First-principles data

Formula  Space group  expt.  Method  V/N [Å^3/atom]
FeRuOs4  P-6m2  -  r2SCAN meta-GGA  14
BaAg4As2  R-3m  -  r2SCAN meta-GGA  22
TiBe2  Fd-3m  -  DFT (PBE)  11
RbTlTi2O5  Cm  -  r2SCAN meta-GGA  16
NaLaSnSe4  Pmc21  -  r2SCAN+rVV10  27
TaMoSe3Cl  P3m1  -  r2SCAN+D4  21
Li2PdTl  F-43m  -  r2SCAN meta-GGA  17
Y4ZrGe3  P-31m  -  DFT (PBE)  24
Rb6TlPb8  R-3  -  r2SCAN meta-GGA  46
Ni2BeSi2  P-3m1  -  r2SCAN meta-GGA  11
YbPdAl  Cmcm  -  r2SCAN meta-GGA  20
K3TaO4  P-62m  -  r2SCAN meta-GGA  18
NaIOF2  Cmc21  -  r2SCAN meta-GGA  18
Sr2SnS4  Ama2  volume = 26.61 Å³/atom (diffraction)  r2SCAN+rVV10  27
Sr3Ru(CN)4  P1  -  r2SCAN+rVV10  17
PdZr2Se2S4  C2/m  -  r2SCAN+rVV10  22